Calculated properties

formula, symmetry, case, method, remark, result, experimental value
CuIn5, P4/mmm, -, vdW-DF3-opt1, doubtful, N(E) within ~0.2 eV of EF 0.431 states/eV per atom, -
Ag4Co, Ibam, -, optB88-vdW, -, N(E) within ~0.2 eV of EF 0.722 states/eV per atom; spin polarization near the Fermi level -60.10 %; largest atomic spin magnetic moment 1.548 μ_B, -
MnFePd2, I4/mmm, on the lattice of TiFePd2, HSE06, -, N(E) within ~0.2 eV of EF 0.330 states/eV per atom; spin polarization near the Fermi level -38.11 %; G_VRH 49.28 GPa; Hill-averaged Young's modulus 133.0 GPa; elastic constant C11 191.5 GPa; elastic constant C12 141.5 GPa, -
YHfPt6, P4/mmm, -, SCAN, -, N(E) within ~0.2 eV of EF 0.496 states/eV per atom, -
W₂AlC, P6₃/mmc, +3.38% [11-20]/[0001] shear strain, HSE06, -, N(E) within ~0.2 eV of EF 0.429 states/eV per atom; strain energy 6.852 meV per atom; shear stress 4.783 GPa, -
SnAu₂SbBi₂, Cm, at 3 gigapascals, HSE06, doubtful: it relaxed to a cell whose proportions differ from the given one's by over 8%, N(E) within ~0.2 eV of EF 0.293 states/eV per atom, -
CrB-type yttrium monosilicide, -, -, PBEsol, -, N(E) within ~0.2 eV of EF 0.531 states/eV per atom; mean Fermi velocity ⟨vF⟩ 4.315 10⁵ m/s, -
Cr₃As, Pm-3n, -, PBEsol, -, N(E) within ~0.2 eV of EF 0.794 states/eV per atom, -
plutonium monoantimonide, Pm-3m, -, r2SCAN, -, N(E) within ~0.2 eV of EF 2.473 states/eV per atom; mean Fermi velocity ⟨vF⟩ 1.516 10⁵ m/s; spin polarization near the Fermi level 57.33 %; largest atomic spin magnetic moment 5.402 μ_B, "PuSb (Fm-3m): ordered moment 0.75 μB (for Pu, at a low temperature, by neutron diffraction, on a single crystal)"
PrRuSi, P4/nmm, cell parameters taken from PrNiSi, r2SCAN, 4f moments left out, N(E) within ~0.2 eV of EF 0.770 states/eV per atom; largest atomic spin magnetic moment 0.000 μ_B, "unstrained PrRuSi (P4/nmm): ordered moment 2.67 μB (for Pr, by neutron diffraction)"
YTi₂Co₃, P4/mmm, cell parameters taken from YHf₂Co₃, EV93, doubtful, N(E) within ~0.2 eV of EF 0.585 states/eV per atom, -
WTe2, P63mc, on the lattice of PtTe2, v2-sregTM, "doubtful: the average over energy may be far from the value at the Fermi level itself, and can even change the other way", N(E) within ~0.2 eV of EF 0.736 states/eV per atom, -